Simulation summary

PBEsol predicts that cubic BaTiO3 (Pm-3m) (-2.4% uniaxial strain along [110]) has a calculated E_g of 1.73 eV. Measurements on unstrained BaTiO3 (Pm-3m) find a band gap of 3.41 eV (thermal gap from high-temperature equilibrium conductivity (above 600 C), conductivity minimum vs PO2).
EAM (force field) predicts that cubic intermetallic MgPt (P2₁3) has a volume per atom of 18.0 A^3/atom.
LDA predicts that MgCu2 (Fd-3m) (at 5 GPa) has a near-Fermi-level density of states (DOS, window half-width ≈ 0.2 eV) of 0.405 states/eV per atom.
PBE gives ScAlN2 (Cm) an electron band mass of 0.79 m_0.
GFN1-xTB (tight binding) gives trigonal W₂Mo₂S₇Te (P3m1) a hole effective mass (harmonic mean over directions) of 0.732 m_0, a modulus of rigidity (Hill average) of 36.70 GPa, an isotropic Young's modulus in the Voigt–Reuss–Hill (VRH) scheme of 92.55 GPa, a c11 of 189.9 GPa and a c12 of 29.86 GPa.
PBEsol gives tetragonal lead magnesium zirconium oxide PbMgZr₂O₆ (P4/mmm) (remark: doubtful) a hole effective mass (harmonic mean over directions) of 1.671 m_0.
SCAN predicts that tetragonal Zr₄CP₄ (I4/mmm) (lattice fixed to that of Zr₄CAs₄) has a calculated E_g of 0.00 eV.
WC gives CuAu-type InGaP₂ a θ_D from the mean sound velocity of 344.7 K.
PBE predicts that trigonal scandium gallium aluminum nitride ScGa₂AlN₄ (P3m1) (under biaxial strain of +3.6% in the (0001) plane) has an electron band mass of 0.21 m_0.
PBEsol predicts that hexagonal lutetium scandium silicide Lu₂Sc₂Si₃ (P6̄m2) (pressure: 8 GPa) has a lattice parameter a of 4.360 Å, a lattice constant c of 9.430 Å, a mass per unit volume of 5.605 g cm⁻³, a mean nearest-neighbour distance of 2.541 Å, a minimum distance from Si to its nearest neighbors of 2.384 Å and a longest center-to-vertex distance in the Si coordination polyhedron of 2.598 Å.
PBEsol predicts that tetragonal calcium titanium tin oxide Ca₂TiSnO₆ (P4/mmm) (lattice fixed to that of Sr₂TiSnO₆) has a calculated E_g of 1.75 eV.
PBEsol gives orthorhombic tantalum niobium selenide TaNbSe₅ (Amm2) (pressure: 0.5 GPa) a volume per atom of 27.4 A^3/atom.
PBE+D3(BJ) gives trigonal hafnium titanium sulfide Hf₂TiS₆ (P3̄m1) a ΔH_f of -1.58 eV per atom.
AM05 predicts that orthorhombic intermetallic MnCoNi₂ (Pmmm) (-0.5% [001] uniaxial strain) has a net spin moment of 0.00 μB/atom.
PBE predicts that tetragonal scandium manganese tin carbide ScMn₅Sn₂C₂ (I4/mmm) (under biaxial strain of +0.75% in the (110) plane) (remark: doubtful) has a near-Fermi-level density of states (DOS, window half-width ≈ 0.2 eV) of 0.797 states/eV per atom.
PBE gives hexagonal tungsten titanium silicide WTiSi₂ (P6̄m2) a calculated E_g of 0.00 eV.
PBEsol predicts that antiperovskite Fe₃NiN has a volume per atom of 10.2 A^3/atom.
PBE predicts that trigonal intermetallic CoAl₂ (P3̄m1) has a ΔH_f of -0.22 eV per atom.
PET-MAD-S 1.6+D3(BJ) (machine-learned potential) predicts that monoclinic GeSi₃C₃Sn (Cm) (+3% uniaxial deformation along [100], cell otherwise fixed) has an elastic strain energy of 11.00 meV/atom and a σ_uniaxial (tensile > 0) of 8.335 GPa.
PBE predicts that a nanosheet of SnGeS₂ (uniaxial ΔL/L_0 = +1.5% along the in-plane direction orthogonal to a shortest lattice vector) has an EA of 3.88 eV.
PBEsol+D3(BJ) gives monoclinic indium gallium arsenide In₂GaAs₃ (Cm) (Cm configuration) a ΔH_f of -0.17 eV per atom.
PBEsol gives La2TiFeO6 (P4/mmm) (at 5 GPa) a lattice parameter a of 3.840 Å, a lattice constant c of 7.546 Å, a mass per unit volume of 7.127 g cm⁻³ and a mean nearest-neighbour distance of 2.040 Å.
LDA predicts that HfN (P-6m2) has a volume per atom of 11.5 A^3/atom. In the lab, HfN (Fm-3m) shows a volume of 11.53 Å³/atom (diffraction).
rev-vdW-DF2 gives trigonal scandium indium aluminum nitride ScInAlN₃ (P3̄m1) (remark: doubtful: it includes the strain energy of another functional's geometry) a ΔH_f of -1.02 eV per atom.
r2SCAN gives a nanosheet of TiSTe (uniaxial ε = +3% along the shortest lattice translation) (remark: doubtful) an electron work function of 5.02 eV.
revPBE gives PbSrZr2O6 (I-42m) (remark: doubtful) an electron band mass of 0.51 m_0.
PET-OMat-S (machine-learned potential) gives orthorhombic intermetallic La₂Co₃Cu₃ (Pmmm) (under biaxial strain of -1.2% in the (001) plane) a volume per atom of 15.8 A^3/atom.
PBE predicts that trigonal intermetallic Co₁₀NiAg (P3m1) has a mass per unit volume of 9.092 g cm⁻³, a mean nearest-neighbour distance of 2.457 Å, a lattice parameter a of 2.541 Å, a lattice constant c of 24.69 Å and a ⟨d_NN⟩ (Ag site, 12-fold coordination) of 2.680 Å.
PBE predicts that rhombohedral magnesium zinc oxide Mg₂Zn₃O₅ (R3m) has a ΔH_f of -1.91 eV per atom.
PBEsol predicts that tetragonal BNbO₄ (I4₁/amd) ([110], [001] shear strain component = +4.5%) (remark: doubtful) has an electron band mass of 6.71 m_0.
PET-MAD-S 1.6 (machine-learned potential) predicts that orthorhombic Ga₂AsCl (Pmn2₁) (under biaxial strain of +2% in the (001) plane) has a volume per atom of 27.2 A^3/atom.
PET-OMAD-S (machine-learned potential) gives InGaAlAs3 (Fdd2) a bulk modulus of 60 GPa.